RbS2Y [R-3m, No. 166] was studied in PET-OMAD-S (machine-learned potential), where its volume equals 26.4 Å³/atom. Experiment gives RbS2Y (R-3m) a volume of 26.95 Å³/atom (302 K, diffraction).
Within PBE+D3, AlAs4B3 [Pmm2, No. 25] is found to have a volume of 20.2 Å³/atom.
SiIn [I-4m2] (at 2 GPa) was studied in DFT (PBEsol), where its volume equals 20.1 Å³/atom.
Within DFT (PBE), Al4As3 [R-3m, No. 166] is found to have a volume of 19.2 Å³/atom.
Within MACE-MPA-0 (machine-learned potential), Pt7Si4 [Imm2, No. 44] is found to have a volume of 15.0 Å³/atom.
InN2Sc [P-4m2, No. 115] was studied in DFT (PBEsol), where its volume equals 14.8 Å³/atom.
Hf2O8SiZr [C222, No. 21] was studied in MACE-MPA-0 (machine-learned potential), where its volume equals 12.9 Å³/atom.
As4CoCr3 [P2/m, No. 10] was studied in PET-OMat-S (machine-learned potential), where its volume equals 15.7 Å³/atom.
Within GFN1-xTB (tight binding), C4V3W [Pm-3m, No. 221] is found to have a volume of 8.9 Å³/atom.
zircon-type lutetium phosphate [I41/amd, No. 141] was studied in DFT (PBEsol), where its volume equals 11.2 Å³/atom. Experimentally, LuPO4 (I41/amd) has a volume of 11.45 Å³/atom (diffraction).
Within DFT-LDA, GaInSb2 [P3m1, No. 156] ((10-10) in-plane biaxial strain of -1.2%) is found to have a volume of 30.3 Å³/atom.
Within DFT-LDA, AgGaMn6N2 [Fm-3m, No. 225] is found to have a volume of 10.2 Å³/atom.
Within DFT (PBEsol), WMo2 [P-3m1] (-1.5% uniaxial strain along [0001]) is found to have a volume of 15.4 Å³/atom.
AgAu2HfZr5 [Fmm2, No. 42] ((001) in-plane biaxial strain of +1.5%) was studied in DFT (PBEsol), where its volume equals 20.5 Å³/atom.
Within optB88-vdW, LuGa3 [Pm-3m] (+4.5% uniaxial strain along [111]) is found to have a volume of 19.1 Å³/atom. Experiment gives unstrained LuGa3 (Pm-3m) a volume of 18.11 Å³/atom (diffraction).
Within SevenNet-0+D3(BJ) (machine-learned potential), sodium arsenide [Fm-3m, No. 225] (-1% uniaxial strain parallel to [110]) is found to have a volume of 21.4 Å³/atom. Experiment gives unstrained Na3As (P63/mmc) a volume of 25.17 Å³/atom (diffraction).
Ag3AsLi3Sb [P3m1, No. 156] was studied in DFT (PBE), where its volume equals 19.3 Å³/atom.
As3In5P2 [Imm2, No. 44] ((010) in-plane biaxial strain of +1%) was studied in r2SCAN meta-GGA, where its volume equals 27.7 Å³/atom.
Mn3Fe3Sn2 [P-6m2] (-0.5% biaxial strain in the (0001) plane) was studied in DFT (PBEsol), where its volume equals 13.1 Å³/atom.
delafossite CuInO2 [R-3m] was studied in PBEsol+U, where its volume equals 13.7 Å³/atom. In the lab, CuInO2 (R-3m) shows a volume of 13.60 Å³/atom (diffraction).
Within DFT-LDA, NbO6Sr2W [P4/m, No. 83] (12 GPa) is found to have a volume of 11.6 Å³/atom.
Within PET-OMat-S (machine-learned potential), Au5Sr [P6/mmm, No. 191] (-1.5% uniaxial strain parallel to [0001]) is found to have a volume of 21.9 Å³/atom. Experimentally, unstrained Au5Sr (P6/mmm) has a volume of 21.10 Å³/atom (diffraction).
FeO6Sr2V [P4/mmm, No. 123] (8 GPa) was studied in DFT (PBEsol), where its volume equals 10.6 Å³/atom.
LiY2ZnIn2 [P-6m2] was studied in PET-OMat-S (machine-learned potential), where its volume equals 23.3 Å³/atom.
In4Pd3 [I4/mmm, No. 139] was studied in DFT (PBEsol), where its volume equals 18.4 Å³/atom.
Within DFT (PBE), Cu2Nb [P6422, No. 181] (4.5 GPa) is found to have a volume of 14.0 Å³/atom.
Within r2SCAN meta-GGA, Al3C4Ti2 [P63/mmc, No. 194] is found to have a volume of 10.7 Å³/atom.
Within PET-MAD-S 1.6 (machine-learned potential), HfMoTiN3 [Imm2] (+3% biaxial strain in the (001) plane) is found to have a volume of 10.8 Å³/atom.
Ag2NbO6Ta [P4/m, No. 83] was studied in DFT (PBEsol), where its volume equals 12.0 Å³/atom.
N2NbV [P-6m2, No. 187] was studied in r2SCAN meta-GGA, where its volume equals 9.7 Å³/atom.
Within DFT (PBE), GeSbScTe4 [Cmme, No. 67] is found to have a volume of 30.9 Å³/atom.
Al5Ti3 [Pmmm, No. 47] ((001) in-plane biaxial strain of -1.5%) was studied in EAM (force field), where its volume equals 16.4 Å³/atom.